Calculated properties

Within r2SCAN, MnAg7O2 (space group R-3m) is found to have an average volume per atom of 15.2 Å^3/atom.

Within r2SCAN, Na3Pu2F12 (space group P1) is found to have an average volume per atom of 13.0 Å^3/atom.

Within r2SCAN+rVV10, Hf2As4O13F2 (space group C2) is found to have a barrier height for layer gliding of 7.77 meV/Å² and an interlayer slip barrier (harder-to-shear interface if there are two) of 7.77 meV/Å².

Within r2SCAN, LaB3O6 (space group R3) is found to have a ΔHf of -2.96 eV/atom.

InNi2Lu2 (space group Cmmm) was studied in r2SCAN, where its ΔHf equals -0.55 eV/atom.

FeO (space group P4/nmm) was studied in r2SCAN, where its maximum magnetic moment on an individual atom equals 3.47 μB, its saturation magnetisation μ_0M_s equals 0.00 T, its magnitude of the spin polarisation P at the Fermi energy equals 0.0 % and its lowest energy among non-FM spin configurations, referenced to FM equals -20.8 meV per magnetic atom. In experiments on FeO (Fm-3m), the ordered moment is 4.03 μB (for Fe, for the composition Fe₀.₉₉O, at 8 K, by neutron diffraction, on a powder).

Cu3O4 (space group Pm-3n) was studied in r2SCAN, where its net magnetic moment μ equals 0.00 μ_B/atom.

ReVMg2O6 (space group R3) was studied in r2SCAN, where its mass per unit volume equals 6.18 g/cc, its energy above the lowest-energy combination of other phases equals 100 meV per atom and its E_coh equals 5.68 eV/atom.

Within r2SCAN, CeMn2SiN (space group Cmcm) is found to have a mass per unit volume of 6.42 g/cc, an E_coh of 4.86 eV/atom and a density of states at the Fermi energy of 0.58 per eV per atom.

Rb3CO3F (space group R-3c) was studied in PBE, where its ΔHf equals -1.96 eV/atom.

Within HSE06, La2Co2O5 (space group Ima2) is found to have a computed electronic band gap of 3.36 eV.

Tl2TiOBr4 (space group P4mm) was studied in r2SCAN+rVV10, where its ΔHf equals -1.50 eV/atom.